Task: estimate the r²SCAN+rVV10 result for orthorhombic AcSn2Br7 in Cmc21, #36.
Answer: crystallographic density Dx 5.38 g/cm^3, ΔE vs. competing phases 33 meV per atom and cohesive energy Ec 3.54 eV/atom

Q: What does PBEsol+DMFT at 600 K give for cubic CoS in F-43m, #216 (double counting: following, kelvin: 600)?
A: The relative DMFT spectral weight of the magnetic ions at the poorer gap edge (taken as 0 for no gap or a gap set by a wide band) is 54 %.

Task: estimate the HSEsol result for tetragonal CsAuTe in I4/mmm, #139.
Answer: magnetization M 0.00 μB/atom

Experimentally, CaTaO2N (orthorhombic perovskite, Pnma) has a band gap of 2.47 eV (powder, UV-vis diffuse reflectance).
Task: estimate the HSE06+D3 result for orthorhombic CaTaO2N in P212121, #19.
Answer: calculated minimum direct band gap 2.80 eV, crystallographic density Dx 7.44 g/cm^3 and ΔE vs. competing phases 15 meV per atom

Q: What does r²SCAN+U+rVV10 give for Fe2OCl4 in P-1?
A: The enthalpy of formation is -1.11 eV/atom.

Task: estimate the DFT-r2SCAN result for wurtz-stannite Cu2CdSiS4.
Answer: enthalpy of formation -0.64 eV/atom

Q: What does DFT-r2SCAN give for tetragonal SrPdSn2Bi in I4mm, #107?
A: The enthalpy of formation is -0.53 eV/atom.

Q: What does DFT-r2SCAN give for tetragonal Gd2Sb in I4/mmm, #139?
A: The largest site-resolved magnetic moment is 7.64 Bohr magnetons, the magnetization is 2.14 T, the modulus of the electron spin polarization P(EF) is 13 % and the energetic preference for ferromagnetism over the lowest-lying alternative ordering is 70 meV per magnetic atom.

Task: estimate the DFT-r2SCAN result for monoclinic Ba2SrZr2O7 in Cc, #9.
Answer: magnetization M 0.00 μB/atom

Task: estimate the r²SCAN+rVV10 result for monoclinic Sr4SiI2Br2 in C2/m, #12.
Answer: incompressibility 18 GPa

Q: What does DFT-r2SCAN give for L12 YPt3 in Pm-3m?
A: The energy release (−ΔE) on reactive uptake of N2 is 0.14 eV per molecule and the N2 mass uptake (step 1) is 0.6 %.

Task: estimate the DFT-r2SCAN result for orthorhombic NaTcH8 in Amm2, #38.
Answer: partial charge on hydrogen from Bader analysis -0.21 e

Q: What does r²SCAN+rVV10 give for NaGdBr4 in P-1 (remark: the magnetic order is undecided)?
A: The magnetization M is 1.17 μB/atom.

Task: estimate the DFT-r2SCAN result for orthorhombic LuPd in Pnma, #62 (treated as non-magnetic).
Answer: incompressibility 99 GPa

Task: estimate the r²SCAN+rVV10 result for monoclinic Pb2(SeO4)F2 in C2/c, #15.
Answer: crystallographic density Dx 7.39 g/cm^3, ΔE vs. competing phases -8 meV per atom and cohesive energy Ec 4.05 eV/atom

Task: estimate the DFT-PBE result for Ba2YBiO6 in C2/m.
Answer: crystallographic density Dx 6.83 g/cm^3 and cohesive energy Ec 5.34 eV/atom